Computed values

Within HSE06+D3(BJ), UNI in No. 129 is found to have a volume of 23 Å3/atom. Experiment gives it a volume of 24.43 Å³/atom (diffraction). lanthanum diphosphide (LaP2) in No. 225 was studied in HSEsol, where its volume equals 25 Å3/atom. When LaP2 (Cc) is measured, the volume is 22.77 Å³/atom (diffraction). Within optPBE-vdW, PdLaMg in No. 189 is found to have a volume of 24 Å3/atom. Fe13Ge3 in No. 221 (-1.5% uniaxial strain along [110]) was studied in DFT (PBEsol), where its volume equals 11 Å3/atom. AlFe2B2 MAB phase (+2.4% uniaxial strain along [100]) was studied in DFT (r2SCAN), where its volume equals 9 Å3/atom. Experiment gives unstrained AlFe2B2 (Cmmm) a volume of 9.28 Å³/atom (diffraction). Within DFT (r2SCAN), Ba6Zn2HgIn3 in Immm is found to have a volume of 37 Å3/atom. C10H6Te2 in No. 2 was studied in r2SCAN+D3(BJ), where its volume equals 13 Å3/atom. Measurements on it find a volume of 13.11 Å³/atom (298 K, diffraction). Within MACE-MPA-0 (machine-learned potential), Co2PtCu4Al3 in P3m1 is found to have a volume of 14 Å3/atom. Within DFT (r2SCAN), NiCe in No. 63 (+1% uniaxial strain along [010]) is found to have a volume of 20 Å3/atom. Ir2SrO6 in No. 162 (+0.75% uniaxial strain along [0001]) was studied in DFT (PBEsol) (remark: doubtful), where its volume equals 14 Å3/atom. Ga6BAs7 in No. 160 was studied in DFT (r2SCAN), where its volume equals 22 Å3/atom. Within PET-OMat-S (machine-learned potential), Ni2Co3Fe in No. 38 is found to have a volume of 11 Å3/atom. AgRaSF in No. 129 (+3% uniaxial strain along [001]) was studied in DFT (r2SCAN), where its volume equals 23 Å3/atom. Within SevenNet-0 (machine-learned potential), TaSn2LaO6 in No. 148 is found to have a volume of 16 Å3/atom. Within DFT (PBEsol), Ag6Co in No. 166 is found to have a volume of 16 Å3/atom. Within HSE06+D3, Al2Se5 in No. 12 (at 3 GPa) is found to have a volume of 22 Å3/atom.